Task: estimate the PBEsol result for IrNi3Si4 (Cc) (+0.8% uniaxial strain along [001]).
Answer: volume 12.5 Å³ per atom

Task: estimate the MACE-MPA-0 (machine-learned potential) result for brannerite-type ZnV₂O₆ (C2/m) (under an applied pressure of 4 GPa).
Answer: volume 11.2 Å³ per atom
In the lab, ZnV2O6 (C2) at ambient pressure shows a volume of 11.07 Å³/atom (diffraction).

Task: estimate the MACE-MPA-0 (machine-learned potential) result for orthorhombic ordered Ge₀.₅Si₂Sn₀.₅C₂ (Imm2) (+1% biaxial strain parallel to (001)).
Answer: volume 13.2 Å³ per atom

Task: estimate the MACE-MPA-0 (machine-learned potential) result for bcc In.
Answer: volume 27.5 Å³ per atom
As measured, In (I4/mmm) has a volume of 25.49 Å³/atom (diffraction).

Q: What does r2SCAN give for rhombohedral ordered Ga₀.₅Al₀.₅As₀.₂₅Sb₀.₇₅ (R3m) (-2.25% axial strain in the [0001] direction)?
A: The volume is 27.1 Å³ per atom.

Task: estimate the MACE-MPA-0 (machine-learned potential) result for tetragonal W₂SeO₉ (P4/mmm).
Answer: volume 14.0 Å³ per atom

Task: estimate the PET-MAD-S 1.6+D3(BJ) (machine-learned potential) result for stannite-type Cu₂ZnSnSe₄ (+0.8% axial strain in the [100] direction).
Answer: volume 22.8 Å³ per atom
Experiment gives unstrained Cu2ZnSnSe4 (I-42m) a volume of 22.93 Å³/atom (diffraction).

Q: What does PBEsol give for rhombohedral ordered CdS₀.₂Se₀.₄Te₀.₄ (R3m)?
A: The volume is 29.7 Å³ per atom.

Q: What does vdW-DF-cx give for rhombohedral ordered AlP₀.₂As₀.₈ (R3m) (+1% biaxial strain parallel to (0001))?
A: The volume is 23.2 Å³ per atom.

Task: estimate the PBEsol result for rhombohedral ScCdInO₄ (R3m) (-2% biaxial strain parallel to (11-20)).
Answer: volume 13.5 Å³ per atom

Task: estimate the PBEsol result for trigonal PbGe₂SiO₈ (P3m1).
Answer: volume 22.4 Å³ per atom

Task: estimate the MACE-MPA-0 (machine-learned potential) result for orthorhombic TaNb₂N₃ (Immm) (under an applied pressure of 6 GPa).
Answer: volume 11.0 Å³ per atom

Task: estimate the PET-OMat-S (machine-learned potential) result for rhombohedral PtNi₃Zn₄ (R3).
Answer: volume 13.2 Å³ per atom

Q: What does PBE give for zinc-blende ZnO?
A: The volume is 12.3 Å³ per atom.
Experiment gives ZnO (P63mc) a volume of 11.90 Å³/atom (293 K, diffraction).

Q: What does LDA give for monoclinic Zr₂TiSSe₅ (Cm) (under an applied pressure of 2 GPa)?
A: The volume is 21.1 Å³ per atom.

Q: What does PBE give for rock-salt LaAs?
A: The volume is 29.7 Å³ per atom.
Experimentally, it has a volume of 28.72 Å³/atom (diffraction).

Task: estimate the revPBE result for α-quartz SiO2 (P3221).
Answer: volume 13.4 Å³ per atom
As measured, it has a volume of 12.55 Å³/atom (diffraction).

Task: estimate the SevenNet-l3i5+D3(BJ) (machine-learned potential) result for rhombohedral ordered Sc₀.₈Al₀.₂N (R-3m).
Answer: volume 10.6 Å³ per atom

Task: estimate the PBEsol result for Mg4CuSe5 (I4/mmm) (+1.5% biaxial strain in the (001) plane).
Answer: volume 19.8 Å³ per atom

Task: estimate the rev-vdW-DF2 result for CrS2 (P-3m1) (-2.4% uniaxial strain along [1-100]).
Answer: volume 16.6 Å³ per atom

Q: What does PBE+D3(BJ) give for monoclinic HfSn₃S₅Se₃ (Pm)?
A: The volume is 23.6 Å³ per atom.

Q: What does LDA give for orthorhombic ordered Ge₀.₅Si₀.₅O₂ (C222₁) (-1% biaxial strain parallel to (010))?
A: The volume is 13.0 Å³ per atom.

Q: What does PBEsol+D3 give for trigonal MgB₂Cl₈ (P-3m1)?
A: The volume is 23.4 Å³ per atom.

Task: estimate the PET-OMat-S (machine-learned potential) result for cubic CdSe (Fm-3m).
Answer: volume 23.7 Å³ per atom
Measurements on CdSe (P63mc) find a volume of 28.05 Å³/atom (diffraction).

Q: What does CHGNet 0.3.0 (machine-learned potential) give for cubic Be₄TiV (F-43m) (+1.6% biaxial strain parallel to (110))?
A: The volume is 10.5 Å³ per atom.

Q: What does r2SCAN give for orthorhombic MoW₂O₉ (Cmmm)?
A: The volume is 14.9 Å³ per atom.

Task: estimate the PBE result for monoclinic Zr₅CN₄ (C2/m) (+1% biaxial strain parallel to (001)).
Answer: volume 12.6 Å³ per atom

Task: estimate the PET-MAD-S 1.6 (machine-learned potential) result for cubic LiRhIn₂ (Fm-3m).
Answer: volume 16.8 Å³ per atom

Task: estimate the PET-OMAD-S (machine-learned potential) result for rhombohedral WTeO₆ (R-3).
Answer: volume 12.4 Å³ per atom

Task: estimate the LDA result for trigonal SnPb₅C₄Ge₂ (P3m1) (under an applied pressure of 0.5 GPa).
Answer: volume 20.0 Å³ per atom

Task: estimate the PBEsol result for rhombohedral ordered K₀.₅Li₀.₅TaO₃ (R32).
Answer: volume 12.0 Å³ per atom

Task: estimate the r2SCAN result for rhombohedral ordered Cd₀.₅Zn₀.₅Se (R3m).
Answer: volume 25.6 Å³ per atom